{"compound": "Ni-Cu compound Ni₄Cu₅", "space_group": "I4/mmm", "system": "(100) surface plane, 11.2 Å thick film", "method": "r2SCAN+rVV10", "magnetic moment [μ_B/atom]": 0.23}
{"compound": "Ni-Cu compound Ni₄Cu", "space_group": "I4/m", "system": "(110) surface plane, 11.7 Å thick film", "method": "PBEsol", "magnetic moment [μ_B/atom]": 0.47}
{"compound": "Mn-Ru-Ga compound MnRu₅Ga₄", "space_group": "P4/mmm", "method": "r²SCAN", "magnetic moment [μ_B/atom]": 0.19}
{"compound": "Ni4ZnO5", "system": "(001) film, about 7 Å thick ({110} on the underlying cubic axes), with Co for the outermost Ni", "method": "TM", "magnetic moment [μ_B/atom]": 0.98}
{"compound": "Pd-Fe-Ni compound PdFe₄Ni₂", "space_group": "P-1", "method": "BEEF-vdW", "magnetic moment [μ_B/atom]": 1.78}
{"compound": "Fe-Co-Pt-Ni compound Fe₂Co₅PtNi₄", "space_group": "P-1", "method": "PBEsol", "magnetic moment [μ_B/atom]": 1.35}
{"compound": "Sr-Mg-Zn compound SrMgZn", "system": "(001)-cut slab, ~8 Å thick, indexed on the ordered crystal's axes, outermost Sr replaced by Eu", "method": "optPBE-vdW", "magnetic moment [μ_B/atom]": 2.38}
{"compound": "Ir-Rh-Al compound Ir₂RhAl₈", "system": "(001)-cut slab, ~11 Å thick, indexed on the ordered crystal's axes, outermost Al replaced by Ti", "method": "HSEsol", "magnetic moment [μ_B/atom]": 0.22}
{"compound": "Br₂Cl₄OsRb₂", "space_group": "I4/mmm", "system": "(100) surface plane, 10.7 Å thick film", "method": "PBEsol", "magnetic moment [μ_B/atom]": 0.22}
{"compound": "titanium chromium aluminum nitride (Ti₄CrAlN₂)", "space_group": "P-6m2", "system": "(11-20) surface plane, 5.9 Å thick film", "method": "r²SCAN", "remark": "doubtful", "magnetic moment [μ_B/atom]": 0.18}
{"compound": "Pu-Ni-In compound Pu₂Ni₂In", "space_group": "P4/mbm", "system": "(100) surface plane, 3.5 Å thick film", "method": "PBEsol+SOC", "remark": "not the ground state", "magnetic moment [μ_B/atom]": 2.06}
{"compound": "Co-Pt compound Co₃Pt₅", "space_group": "P4/mmm", "system": "(110) surface plane, 9.5 Å thick film", "method": "PBEsol", "magnetic moment [μ_B/atom]": 0.96}
{"compound": "KIrF₆ (potassium hexafluoroiridate(V))", "system": "(11-20)-cut slab, ~8 Å thick, indexed on the ordered crystal's axes, outermost F replaced by Cl", "method": "r²SCAN", "magnetic moment [μ_B/atom]": 0.25}
{"compound": "Ir-Ni-Cu-Ag compound IrNi₆Cu₂Ag₃", "space_group": "Immm", "method": "PBEsol", "magnetic moment [μ_B/atom]": 0.18}
{"compound": "Mn-Co-Sn compound Mn₂CoSn", "space_group": "F-43m", "system": "(110) surface plane, 8.4 Å thick film", "method": "LDA", "remark": "doubtful: the cells may be in different spin or electronic states, so their differences needn't come from the stated change", "magnetic moment [μ_B/atom]": 1.85}
{"compound": "Cr2MnZnF8", "space_group": "C2/m", "system": "(100) surface, 10.2 Å film", "method": "r²SCAN", "remark": "not the ground state", "magnetic moment [μ_B/atom]": 1.08}
{"compound": "Co-Pt-Cu compound CoPtCu₄", "space_group": "P-3m1", "system": "(10-10) surface plane, 4.5 Å thick film", "method": "optPBE-vdW", "magnetic moment [μ_B/atom]": 0.28}
{"compound": "Co3CuAl2", "space_group": "P4mm", "system": "(110) surface, 3.9 Å film", "method": "HSE06", "magnetic moment [μ_B/atom]": 0.88}
{"compound": "Mg-Mn compound Mg₁₃Mn", "space_group": "C2/m", "system": "(110) surface plane, 14.2 Å thick film", "method": "HSE06", "remark": "not the ground state", "magnetic moment [μ_B/atom]": 0.27}
{"compound": "Gd₂CuO₄ (gadolinium cuprate)", "space_group": "I4/mmm", "method": "PBEsol", "magnetic moment [μ_B/atom]": 2.00}
{"compound": "Sb₃Se₈V", "space_group": "R-3m", "system": "freestanding sheet, 2 ML", "method": "r2SCAN+D3(BJ)", "magnetic moment [μ_B/atom]": 0.16}
{"compound": "Co3NiCu3", "space_group": "Fmm2", "method": "PBEsol", "magnetic moment [μ_B/atom]": 0.74}
{"compound": "U-Pb compound UPb₂", "space_group": "Cmmm", "method": "r²SCAN", "magnetic moment [μ_B/atom]": 0.98}
{"compound": "titanium chromium nitride (Ti₅CrN₆)", "space_group": "C2/m", "system": "(010) surface plane, 8.9 Å thick film", "method": "HSE06", "remark": "not the ground state", "magnetic moment [μ_B/atom]": 0.13}
{"compound": "Ru2CoAl2", "space_group": "I4/mmm", "system": "(001) surface, 7.0 Å film", "method": "LDA", "magnetic moment [μ_B/atom]": 0.48}
{"compound": "Pd-Co-Ni compound Pd₂Co₈Ni", "space_group": "C2/m", "method": "r²SCAN", "magnetic moment [μ_B/atom]": 1.49}
{"compound": "As₂F₁₂Mn", "space_group": "P-1", "system": "freestanding sheet, 2 ML", "method": "r²SCAN", "magnetic moment [μ_B/atom]": 0.33}
{"compound": "Sc-Co-In compound Sc₃CoIn₂", "space_group": "P4/mmm", "method": "mBEEF", "magnetic moment [μ_B/atom]": 0.08}
{"compound": "TiFeCoSn", "space_group": "F-43m", "method": "SOGGA", "magnetic moment [μ_B/atom]": 0.26}
{"compound": "manganese iron germanide (MnFe₂Ge)", "space_group": "F-43m", "experiment": "MnFe2Ge (alloy, P63/mmc): saturation moment per atom = 1.375 μB (saturation magnetization)", "method": "PBEsol+SOC", "magnetic moment [μ_B/atom]": 0.78}
{"compound": "Fe-Co-Pt compound FeCoPt", "space_group": "P-6m2", "method": "r²SCAN", "magnetic moment [μ_B/atom]": 1.73}
{"compound": "AsPPu₂", "space_group": "P4/mmm", "method": "BEEF-vdW", "magnetic moment [μ_B/atom]": 2.50}